Simulation summary

* ThO2 (P42/mnm, no. 136): r2SCAN+rVV10 mass per unit volume 8.52 g/cm³, atomisation energy per atom 8.01 eV atom⁻¹; vs observed: ThO2 (Fm-3m): cohesive energy = 8.022 eV per atom (heats of formation); ThO2 (face-centred cubic, Fm-3m): density = 10 g/cm³
* RbGaGe4Se10 (I-4): the study of doping limits (r2SCAN+rVV10, against HSE06's band edges) p-type Fermi-level pinning energy above the valence-band maximum 0.95 eV, n-type doping limit (E_CBM − EF) 0.86 eV, minimum of the electron and hole doping limits 0.86 eV
* Ge2As2S6ClF (Cm): HSE06+D3 calculated minimum direct band gap 2.92 eV, calculated energy gap including spin-orbit interaction 2.92 eV, mass per unit volume 2.95 g/cm³, energy relative to the most stable decomposition products 64 meV/atom
* Gd15MoO24 (R-3): DFT-HSE06 calculated minimum direct band gap 2.76 eV, calculated energy gap including spin-orbit interaction 2.73 eV, mass per unit volume 7.61 g/cm³, energy relative to the most stable decomposition products 27 meV/atom
* KPa2ScP4 (R-3m): DFT-r2SCAN formation energy -1.29 eV atom⁻¹
* Tl3VO4 (101) surface (I-42m, no. 121), alternative slab cut: DFT-r2SCAN (remark: perhaps lowered by a distortion) surface energy per unit area 0.00 J/m^2
* MgPd8Sb2 (012) surface (Immm, no. 71): DFT-r2SCAN electron work function 4.44 eV
* MnAlSi (130) surface (C2/c, no. 15), nonmagnetic calculation: DFT-r2SCAN surface energy per unit area 2.02 J/m^2
* BaGaAlO4 (P63, no. 173): DFT-PBEsol volume per atom 15.2 Å³/atom
* Mn2FeGe3 (Cmmm, no. 65): DFT-r2SCAN shear modulus 84 GPa, Young modulus 206 GPa
* NaAlGe2P4 (I-4): DFT-r2SCAN total magnetic moment per atom 0.00 μB per atom
* Hf3W2(PO4)6 (R3, no. 146): r2SCAN+U volume per atom 13.9 Å³/atom
* Hf5Sn2B8 (P-6m2, no. 187): DFT-PBEsol mean surface energy of the equilibrium morphology 1.47 J/m^2, fractional area of the dominant set of symmetry-equivalent faces on the Wulff polyhedron 64 %, flatness of the crystal's equilibrium form 3.44, elongation of the Wulff shape 1, sphericity of the Wulff shape 0.72, E_f of a 5 nm nanoparticle -0.718 eV atom⁻¹
* Zn8Ga4TaSb3N16 (P1, no. 1): DFT-r2SCAN formation energy -0.29 eV atom⁻¹
* Sc4Ge2AsSe (R-3m, no. 166), nonmagnetic calculation: DFT-r2SCAN formation energy -1.26 eV atom⁻¹
* HfZr4Ti2TcSe16 (C2/m): r2SCAN+rVV10 volume per atom 24.3 Å³/atom
* C40 TaSi2 (P6422, no. 181): DFT-r2SCAN volume per atom 14.4 Å³/atom; vs observed: volume = 14.47 Å³/atom (diffraction)
* Zr3TaC4 (Pm-3m, no. 221): DFT (LDA) calculated band-gap energy 0.00 eV
* Ca3Ag8PtV16O48 (P4), (110) surface: DFT-r2SCAN (remark: perhaps lowered by a distortion) surface energy per unit area 0.96 J/m^2
* HfF4 (11-20) surface (R3m, no. 160): r2SCAN+rVV10 valence band maximum below the vacuum level 10.94 eV
* Ca2YMg2Ge2O8(AsO4) (I41/acd, no. 142): DFT-r2SCAN total magnetic moment per atom 0.00 μB per atom
* Ba3LaRu2Ta2O12 (Pn-3m): DFT-r2SCAN total magnetic moment per atom 0.05 μB per atom
* CoZn3Ga (11-20) surface (R-3m, no. 166), nonmagnetic calculation: DFT-r2SCAN surface energy per unit area 1.45 J/m^2
* BaHf4N6 (Cmmm, no. 65): DFT-HSE06 calculated band-gap energy 2.24 eV